Computed values

With GGA-PBEsol, we obtain for ThHfF₈ (No. 119) a cell volume per atom of 14.0 Å^3/atom.
With GGA-PBEsol, we obtain for RuIrCaSi₂ (No. 119) a cell volume per atom of 16.5 Å^3/atom.
With HSE, we obtain for PbY (No. 63) a cell volume per atom of 28.9 Å^3/atom.
Calculations on GaAl2PAs2 (P3m1) (-1.2% biaxial strain in the (0001) plane) with GGA-PBEsol yield a cell volume per atom of 21.6 Å^3/atom.
With r2SCAN+rVV10, we obtain for Al₃Sc₂N₅ (No. 44) a cell volume per atom of 11.8 Å^3/atom.
With HSE, we obtain for AlZn₃ (No. 12) (under biaxial strain of -2% in the (010) plane) (remark: doubtful: the k-mesh, or the interpolation on it, may be too coarse) a cell volume per atom of 15.6 Å^3/atom.
With PET-OMat-S (machine-learned potential), we obtain for SnGe₄Pb₇ (No. 156) a cell volume per atom of 29.1 Å^3/atom.
Calculations on Ir₄Ti₃HfY₂ (No. 21) (uniaxial [100] strain of -0.8%) with HSE yield a cell volume per atom of 19.7 Å^3/atom.
With SCAN+rVV10, we obtain for AgKF₆ (No. 166) (at 4.5 GPa) a cell volume per atom of 12.6 Å^3/atom.
With r²SCAN, we obtain for ScKO₂ (No. 194) a cell volume per atom of 13.6 Å^3/atom.
With GGA-PBEsol, we obtain for SnTiSe₄ (No. 17) a cell volume per atom of 28.2 Å^3/atom.
Calculations on Ca₃As₂P (No. 189) with LDA yield a cell volume per atom of 24.0 Å^3/atom.
With TM, we obtain for Zn₃Pt₂Nb (No. 123) a cell volume per atom of 14.5 Å^3/atom.
With LDA, we obtain for RbCu3S2 (C2/m) a cell volume per atom of 17.2 Å^3/atom.
Calculations on ZnScPO (No. 166) with r²SCAN yield a cell volume per atom of 14.7 Å^3/atom.
With rigid-ion Morse (force field), we obtain for ZnGeO₃ (No. 38) a cell volume per atom of 14.0 Å^3/atom.
Calculations on Tl₂SBr₅Cl (No. 107) with r²SCAN yield a cell volume per atom of 29.7 Å^3/atom.
With r²SCAN, we obtain for Au₃K₂CsBr₆ (No. 12) a cell volume per atom of 48.2 Å^3/atom.
As measured, LiO (P63/mmc) has a volume of 8.47 Å³/atom (diffraction). Calculations on LiO (No. 12) with r²SCAN yield a cell volume per atom of 8.7 Å^3/atom.
Calculations on NaRb₂AsF₆ (No. 225) with PET-MAD-S 1.6 (machine-learned potential) yield a cell volume per atom of 16.0 Å^3/atom.
With SG4, we obtain for SrCuO2 (Cmcm) a cell volume per atom of 14.1 Å^3/atom.
Calculations on PdY (No. 63) with GGA-PBEsol yield a cell volume per atom of 21.6 Å^3/atom.
Calculations on CoAlSi (P21/m) (at 3 GPa) with MACE-MPA-0 (machine-learned potential) yield a cell volume per atom of 13.4 Å^3/atom.
With SCAN, we obtain for NbTiK₂O₆ (No. 225) a cell volume per atom of 12.6 Å^3/atom.